{"compound": "Mo4SSeTe6", "space_group": "P3m1", "system": "+1.6% biaxial strain in the (0001) plane", "method": "r2SCAN+rVV10", "volume [Å^3/atom]": 24.5}
{"compound": "hexagonal LaCu₃Sn₂", "space_group": "P6/mmm", "method": "PBE", "volume [Å^3/atom]": 20.5}
{"compound": "tetragonal CSi₃", "space_group": "P4̄m2", "method": "GFN1-xTB (tight binding)", "volume [Å^3/atom]": 16.0}
{"compound": "tetragonal PbZnSSe", "space_group": "P4/mmm", "system": "pressurized to 2 GPa", "method": "SevenNet-l3i5 (machine-learned potential)", "volume [Å^3/atom]": 22.9}
{"compound": "tetragonal LaSi₂NbO₈", "space_group": "I4̄m2", "method": "CHGNet 0.3.0+D3(BJ) (machine-learned potential)", "volume [Å^3/atom]": 12.0}
{"compound": "orthorhombic HfZr₂SiN₄", "space_group": "Pmm2", "method": "PBEsol", "volume [Å^3/atom]": 10.9}
{"compound": "trigonal RhNi₂Al₃", "space_group": "P3̄m1", "method": "SevenNet-l3i5 (machine-learned potential)", "volume [Å^3/atom]": 12.7}
{"compound": "orthorhombic ScMoGa₂", "space_group": "Pmm2", "system": "+1% isotropic strain within the (001) plane", "method": "PBEsol", "volume [Å^3/atom]": 16.9}
{"compound": "monoclinic Zr₄Nb₂CN₅", "space_group": "Pm", "system": "-2% isotropic strain within the (100) plane", "method": "PBEsol", "volume [Å^3/atom]": 11.2}
{"compound": "cubic PtZnAl", "space_group": "F4̄3m", "method": "rSCAN", "volume [Å^3/atom]": 17.1}
{"compound": "orthorhombic Ag₃Cu₂NiSn₂", "space_group": "Amm2", "system": "-0.75% isotropic strain within the (010) plane", "method": "optB88-vdW", "volume [Å^3/atom]": 17.1}
{"compound": "Hg-1223 (HgBa₂Ca₂Cu₃O₈)", "system": "uniaxial strain ∥ [100]: +0.8%", "method": "MACE-MPA-0 (machine-learned potential)", "volume [Å^3/atom]": 15.5}
{"compound": "η-carbide Nb₃Cr₃C", "method": "PBE", "volume [Å^3/atom]": 13.8}
{"compound": "cubic Ca₃Ru₂", "space_group": "P4₁32", "method": "SevenNet-l3i5 (machine-learned potential)", "volume [Å^3/atom]": 23.6}
{"compound": "hexagonal Mo₃Ir₃Ge₂Si", "space_group": "P6̄", "method": "LDA", "volume [Å^3/atom]": 14.5}
{"compound": "rock-salt PbSe", "space_group": "Fm-3m", "method": "PBE", "volume [Å^3/atom]": 30.1, "experiment": "volume = 28.67 Å³/atom (298 K, diffraction)"}